Computed values

| Crystal | Symmetry | System | Method | Atomic volume [Å³ per atom] | expt. |
|---|---|---|---|---|---|
| NiPt2Fe | P4/mmm, #123 | +1.2% uniaxial strain along [001] | MACE-MPA-0 (machine-learned potential) | 13.9 | - |
| ordered Ge0.25Si0.75 | P3m1, #156 | - | GFN1-xTB (tight binding) | 22.6 | - |
| orthorhombic ZnSiN2 | - | - | DFT-PBEsol | 10.3 | - |
| In2PAs | P-4m2 | +1.6% biaxial strain in the (110) plane | DFT (LDA) | 26.5 | - |
| rutile TiO2 | P42/mnm | -1.5% uniaxial strain along [001] | PET-MAD-S 1.6 (machine-learned potential) | 10.3 | unstrained TiO2 (P42/mnm): volume 10.38 Å³/atom (diffraction) |
| NaHSeO4 | P21/c | +2.4% uniaxial strain along [001] | DFT-r2SCAN | 12.9 | unstrained NaHSeO4 (P21/c): volume 13.01 Å³/atom (diffraction) |
| ordered CuGa0.5In0.5Se2 | I-4, #82 | -1.2% biaxial strain in the (001) plane | DFT-PBEsol | 22.5 | - |
| ordered Sn0.25Ge0.75S | C2/m, #12 | - | DFT-PBEsol | 20.2 | - |